[PBEsol] B2 RuAl (Pm-3m), external pressure of 10 GPa: lattice constant a = 2.935 Å, density = 8.412 g/cm³, mean distance to the nearest neighbour = 2.542 Å, shortest distance from Al to its first shell of neighbours = 2.542 Å, longest distance from Al to its first shell of neighbours = 2.542 Å, change in volume = -4.066 % [experimental value: RuAl (Pm-3m) at ambient pressure: a = 2.992 Å (quoted from Fleischer et al.); RuAl (CsCl type (B2), Pm-3m) at ambient pressure: density 7.87 g/cm³ (theoretical density)]
[PBEsol] perovskite KTaO3: lattice constant a = 3.990 Å, density = 7.006 g/cm³, mean distance to the nearest neighbour = 2.160 Å, shortest distance from Ta to its first shell of neighbours = 1.995 Å, longest distance from Ta to its first shell of neighbours = 1.995 Å [experimental value: a = 3.989 Å (perovskite, cubic, 298 K), density 7.022 g/cm³ (cubic perovskite, calculated from crystal structure)]
[PBEsol] rock-salt SrO (Fm-3m), external pressure of 12 GPa: lattice constant a = 4.963 Å, density = 5.629 g/cm³, mean distance to the nearest neighbour = 2.482 Å, shortest distance from O to its first shell of neighbours = 2.482 Å, longest distance from O to its first shell of neighbours = 2.482 Å, change in volume = -9.650 % [experimental value: SrO (NaCl type, Fm-3m) at ambient pressure: a = 5.161 Å; SrO (cubic, Fm-3m) at ambient pressure: density 4.99 g/cm³ (single crystal, 300 K)]
[PBEsol] cubic Cu2O (Pn-3m): lattice constant a = 4.232 Å, density = 6.270 g/cm³, mean distance to the nearest neighbour = 1.832 Å, shortest distance from O to its first shell of neighbours = 1.832 Å, longest distance from O to its first shell of neighbours = 1.832 Å [experimental value: a = 4.27 Å (cubic, 300 K), density 6.1 g/cm³ (Cu2O type, 293 K, X-ray density)]
[PBEsol] rock-salt ScSb (Fm-3m), at 4.5 GPa: lattice constant a = 5.701 Å, density = 5.975 g/cm³, mean distance to the nearest neighbour = 2.851 Å, shortest distance from Sc to its first shell of neighbours = 2.851 Å, longest distance from Sc to its first shell of neighbours = 2.851 Å, change in volume = -5.458 % [experimental value: ScSb (NaCl type, Fm-3m) at ambient pressure: a = 5.859 Å]
[PBEsol] tetragonal RhNiAl2 (P4/mmm): lattice constant a = 2.929 Å, lattice constant c = 5.815 Å, density = 7.174 g/cm³, mean distance to the nearest neighbour = 2.513 Å
[PBEsol] B1 SrS: lattice constant a = 5.968 Å, density = 3.740 g/cm³, mean distance to the nearest neighbour = 2.984 Å, shortest distance from Sr to its first shell of neighbours = 2.984 Å, longest distance from Sr to its first shell of neighbours = 2.984 Å [experimental value: a = 6.02 Å (cubic), density 3.67 g/cm³ (x-ray)]
[PBEsol] marcasite-type RuAs2, -1.5% biaxial strain parallel to (100): lattice constant a = 5.489 Å, lattice constant b = 6.078 Å, lattice constant c = 2.922 Å, density = 8.547 g/cm³, mean distance to the nearest neighbour = 2.413 Å, shortest distance from Ru to its first shell of neighbours = 2.413 Å [experimental value: RuAs2 (Pnnm): a = 5.428, b = 6.183, c = 2.969 Å (diffraction, on the paper's own axes); unstrained RuAs2 (marcasite, Pnnm): density 8.25 g/cm³ (from X-ray cell)]